Rb2Li3FeO4 (rubidium lithium iron oxide) in Ibam by PBE+U → unit-cell edge length a 4.989 Å, cell parameter along the b axis 9.906 Å, c 11.59 Å
Cs2MnS2 (cesium manganese sulfide) in Ibam, uniaxial strain ε = +2% along [001] by GGA-PBE → V/N 34.3 Å3/atom [expt.: unstrained Cs2MnS2 (Ibam): volume 33.54 Å³/atom (diffraction)]
Ti2Pt3S2Se8 in P-3m1, on the lattice of Zr2Pt3S2Se8 by PBE+D3(BJ) (remark: doubtful) → N(E) within ~0.4 eV of EF 0.342 states/eV per atom
Y2ScInN4 in I-4m2 by GGA-PBE → calculated energy band gap 0.83 eV
S4 Se1 Te3 Ti4, two-dimensional crystal by LDA → unit-cell edge length a 6.874 Å, mean nearest-neighbour distance 2.473 Å, separation of the outermost nuclei along the surface normal 3.201 Å, shortest Se–neighbor distance in the first coordination shell 2.534 Å, longest center-to-vertex distance in the Se coordination polyhedron 2.534 Å
CaCuP in P63/mmc, -3% uniaxial strain along [0001] by r²SCAN → V/N 18.0 Å3/atom
GaS (gallium sulfide), two-dimensional crystal, under an in-plane biaxial strain of +3% by GGA-PBE → calculated energy band gap 1.57 eV
Zr2Ta3 intermetallic in R-3m by PET-OMat-S (machine-learned potential) → bulk modulus B 133 GPa
HfZr3S8 (hafnium zirconium sulfide) in R-3m by MACE-MPA-0 (machine-learned potential) → bulk modulus B 84 GPa
Mo2 Se7 Te1 W2 in Cm, ε_biax = +1.5% in the (100) plane by GFN1-xTB (tight binding) (remark: doubtful: it relaxed to a cell whose proportions differ from the given one's by over 8%) → total energy per atom referenced to zero strain 4.322 meV per atom, mean biaxial stress (tension positive) 2.338 GPa
Sr2HfRuO6 in C2/m by vdW-DF-cx → N(E) within ~0.2 eV of EF 0.287 states/eV per atom, spin polarisation near the Fermi level -93.91 %, maximum spin magnetic moment on a single atom 1.379 μ_B
In8 S1 Se6 Te1 in Cm, ε_biax = +1.6% in the (100) plane, all other strains zero by PBE+D3(BJ) → total energy per atom referenced to zero strain 3.755 meV per atom, mean biaxial stress (tension positive) 1.224 GPa
Pb4 S3 Se1 in Cmmm, ε_biax = +3% in the (001) plane by HSE (remark: doubtful: it includes the strain energy of another functional's geometry) → total energy per atom referenced to zero strain 23.61 meV per atom
Mg5Zn2O7 (magnesium zinc oxide) in C2/m, uniaxial strain ε = +1.5% along [010] by GGA-PBEsol → lowest zone-center optical phonon frequency (negative if imaginary) 158.2 cm⁻¹, ε∞ (isotropic average) 3.784, n_avg (long-wavelength limit, mean over directions) 1.945
Sc3GaO6 (scandium gallium oxide) in R3, uniaxial strain ε = +1.2% along [1-100] by MACE-MPA-0 (machine-learned potential) → V/N 11.5 Å3/atom
NaLiFe2P2 in P4mm, +1% biaxial strain in the (001) plane by GGA-PBEsol → unit-cell edge length a 3.739 Å, c 6.378 Å, density 3.791 g/cm^3, mean nearest-neighbour distance 2.389 Å, shortest Na–neighbor distance in the first coordination shell 2.863 Å, longest center-to-vertex distance in the Na coordination polyhedron 3.739 Å
Ru2CoNi intermetallic in P-6m2, in the Ru2PtNi lattice by GGA-PBEsol → mean nearest-neighbour distance 2.599 Å, mean distance d_avg of the 12 nearest atoms from the Co site 2.634 Å
As1 Ga3 In1 P3 in Cm, ε_biax = -3% in the (001) plane, all other strains zero by GGA-PBEsol → calculated energy band gap 1.00 eV
VOTe in Cmmm by r²SCAN → total magnetic moment per atom 0.47 Bohr magnetons per atom
I1 In1 Mg1 Te2 in P2/m, in the MgInSe2I lattice by GGA-PBEsol → N(E) within ~0.2 eV of EF 0.224 states/eV per atom
Au in Fm-3m by SevenNet-l3i5 (machine-learned potential) → longitudinal wave velocity of the polycrystalline aggregate 2.904 km s⁻¹, speed of sound (shear waves, polycrystal) 0.739 km s⁻¹, Debye characteristic temperature from elastic data 95.54 K [expt.: longitudinal speed of sound 3200 m/s (298 K, approximate typical value), transverse speed of sound 1200 m/s (293 K, hard drawn), Debye temperature 170 K (fcc, 298 K)]
Pd5Hg intermetallic in P3m1, ε_biax = +0.5% in the (11-20) plane by SevenNet-0 (machine-learned potential) → V/N 16.5 Å3/atom
CuZn2GaS4 in I-42m by GGA-PBEsol → V/N 18.9 Å3/atom [expt.: volume 19.03 Å³/atom (299 K, diffraction)]
YAlO3 in I4/mcm by GGA-PBE → V/N 10.3 Å3/atom [expt.: YAlO3 (P63/mmc): volume 12.34 Å³/atom (diffraction)]